{"formula": "Y₃Al₂BN₆", "sg": "P3m1, #156", "case": "lattice fixed to that of In₃Al₂BN₆", "xc": "PBE", "theoretical lowest direct band-gap energy E_dir [eV]": 2.454}
{"formula": "ordered MoS₀.₂₅Te₁.₇₅", "sg": "Pm, #6", "case": "+3.6% [100]/[001] shear strain", "xc": "LDA", "theoretical lowest direct band-gap energy E_dir [eV]": 0.725}
{"formula": "antiperovskite Na₃OCl", "case": "+2% isotropic strain within the (001) plane", "xc": "GW (G₀W₀@PBEsol)", "theoretical lowest direct band-gap energy E_dir [eV]": 4.237}
{"formula": "YScAl₄N₆", "sg": "Cm, #8", "case": "biaxially strained by +1.5% in the (001) plane, cell otherwise fixed", "xc": "r²SCAN", "theoretical lowest direct band-gap energy E_dir [eV]": 2.156}
{"formula": "ordered AlAs₀.₅Sb₀.₅", "sg": "R3m, #160", "case": "+6.75% [11̄00]/[0001] shear strain", "xc": "PBE", "theoretical lowest direct band-gap energy E_dir [eV]": 0.310}
{"formula": "ordered In₀.₅Ga₀.₅N", "sg": "P3m1, #156", "lab value": "In0.5Ga0.5N (alloy, wurtzite, P63mc): band gap 1.75 eV (film, 295 K, optical absorption)", "xc": "vdW-DF", "theoretical lowest direct band-gap energy E_dir [eV]": 0.200}
{"formula": "Ca₂BiTaO₆", "sg": "Pmm2, #25", "xc": "GW (G₀W₀@PBE)", "theoretical lowest direct band-gap energy E_dir [eV]": 3.277}
{"formula": "Ge₃Cl₈", "sg": "P2₁/c, #14", "case": "uniaxial strain ε = +1.6% along [010]", "xc": "HSE06@PBE", "theoretical lowest direct band-gap energy E_dir [eV]": 2.416}